Pb5S3Se2 (space group Immm), (010) surface, 12.2 Å film by HSEsol => calculated Eg (direct) 1.744 eV
rhombohedral BiSbSe2Te (space group R-3m, no. 166), ultrathin sheet, thickness of 3 layers by HSE06 => calculated Eg (direct) 0.776 eV [measured: bulk BiSbSe2Te (tetradymite solid solution, R-3m): band gap = 0.3 eV (77 K, scanning tunneling spectroscopy)]
rhombohedral ordered YGa0.5In0.5N2(11-20) slab (space group R-3m, no. 166), d_slab = 6.7 Å by HSEsol => calculated Eg (direct) 1.579 eV
K4ZnPAs (space group R3m), (11-20) surface, 11.3 Å film by PW91 => calculated Eg (direct) 0.716 eV
2H-WSSe, ultrathin sheet, thickness of 3 layers by rev-vdW-DF2 => calculated Eg (direct) 0.543 eV [measured: WSSe (alloy, P63/mmc): optical gap = 1.77 eV (1 layer, micro-photoluminescence peak)]
orthorhombic GaScO3(001) slab (space group Pnma, no. 62), d_slab = 10.0 Å by HSEsol => calculated Eg (direct) 4.407 eV
zinc-blende aluminum phosphide(110) slab, d_slab = 9.7 Å by PBEsol => calculated Eg (direct) 1.230 eV [measured: bulk AlP (zincblende, F-43m): smallest direct gap = 3.63 eV (at zone centre, extrapolated to 0 K)]
rhombohedral ordered GeS0.2Se0.4Te0.4(11-20) slab (space group R3m, no. 160), d_slab = 8.0 Å by PBEsol (remark: doubtful) => calculated Eg (direct) 0.754 eV
rhombohedral GeBiSbTe4 (space group R3m, no. 160) by HSE06 => calculated Eg (direct) 0.523 eV [measured: GeBiSbTe4 (trigonal, R-3m): band gap = 0.2 eV]
Al5PAs3Sb (space group Imm2), (010) surface, 4.1 Å film by r²SCAN => calculated Eg (direct) 1.751 eV
tetragonal tin diselenide(110) slab (space group I-42d, no. 122), d_slab = 8.9 Å by HSE06@PBE => calculated Eg (direct) 2.175 eV [measured: bulk SnSe2 (CdI2 type (C6), P-3m1): smallest direct gap = 1.62 eV (direct transition, optical absorption)]
tetragonal hafnium oxide(100) slab (space group P42/nmc, no. 137), d_slab = 12.4 Å by HSE06@PBE => calculated Eg (direct) 5.295 eV [measured: bulk HfO2 (phase not stated): smallest direct gap = 5.9 eV]
tetragonal In3P2Sb(100) slab (space group I-4m2, no. 119), d_slab = 6.5 Å by HSE06+D3(BJ) => calculated Eg (direct) 1.340 eV
α-cristobalite silica(100) slab, d_slab = 5.1 Å by optB86b-vdW => calculated Eg (direct) 5.596 eV [measured: bulk SiO2 (P42/mnm): optical gap = 8.75 eV (single crystal, 290 K, optical absorption threshold)]
rock-salt PbTe (space group Fm-3m), (001) surface, 16.1 Å film by r²SCAN => calculated Eg (direct) 1.077 eV [measured: bulk PbTe (rocksalt, Fm-3m): smallest direct gap = 0.32 eV (300 K, direct)]
wurtzite ZnO (space group P63mc), (10-10) surface, 5.7 Å film by optB88-vdW => calculated Eg (direct) 1.575 eV [measured: bulk ZnO (hexagonal, P63mc): band gap = 3.3 eV]
matlockite-type SrFBr (space group P4/nmm) by HSE06@PBE => calculated Eg (direct) 6.410 eV
chalcopyrite zinc silicon phosphide(110) slab, d_slab = 5.7 Å by HSE06@PBE => calculated Eg (direct) 0.906 eV [measured: bulk ZnSiP2 (I-42d): smallest direct gap = 2.96 eV (300 K, electroreflectance)]
trigonal AlGa2SbAs2(11-20) slab (space group P3m1, no. 156), d_slab = 8.2 Å by PBE+D3(BJ) => calculated Eg (direct) 1.244 eV
GaAl2PAs2 (space group Imm2), (010) surface, 18.0 Å film by SCAN => calculated Eg (direct) 1.907 eV
rhombohedral GeSb2Se2Te2 (space group R3m, no. 160), ultrathin sheet, layer count 1 by rev-vdW-DF2 (remark: doubtful: the gap is so narrow that the bands may be crossed or inverted) => calculated Eg (direct) 0.037 eV
silicon-XII(11-20) slab, H-terminated 7.0 Å slab by HSE06 => calculated Eg (direct) 2.102 eV [measured: bulk Si (Fd-3m): smallest direct gap = 3.3 eV (approximate direct optical transition threshold)]
ZrTiO4, (001) film, about 8 Å thick ({001} on the underlying tetragonal axes) by TPSS => calculated Eg (direct) 2.560 eV
RbBSe3 (space group P21/c) by HSE06@PBE => calculated Eg (direct) 2.652 eV
WMoSe4 (space group Pmmn) by PBEsol => calculated Eg (direct) 1.112 eV [measured: WMoSe4 (alloy, P63/mmc): smallest direct gap = 1.56 eV (optical absorption at room temperature)]
NaBiF6 (space group Fm-3m), (001) surface, 8.6 Å film by HSE06@PBE => calculated Eg (direct) 5.412 eV
hexagonal MoSSe (space group P63mc, no. 186), ultrathin sheet, layer count 1 by LDA (VWN) => calculated Eg (direct) 1.675 eV
fergusonite yttrium niobate (space group C2/c, no. 15) by HSE06@PBE => calculated Eg (direct) 5.754 eV [measured: band gap = 4.55 eV (monoclinic fergusonite, powder, UV-vis diffuse reflectance)]
orthorhombic BiAgSCl2(100) slab (space group Cmcm, no. 63), d_slab = 4.0 Å by PBEsol => calculated Eg (direct) 2.037 eV
hexagonal WSeTe (space group P63mc, no. 186), ultrathin sheet, layer count 1 by HSE06 => calculated Eg (direct) 2.044 eV
SrZrO3 (space group Pnma) by r²SCAN => calculated Eg (direct) 4.335 eV
wurtzite zinc sulfide(10-10) slab (space group P63mc, no. 186), d_slab = 16.4 Å by HSE06@PBE => calculated Eg (direct) 3.479 eV [measured: bulk ZnS (2H, P63mc): band gap = 3.91 eV (2 K, gap at Gamma)]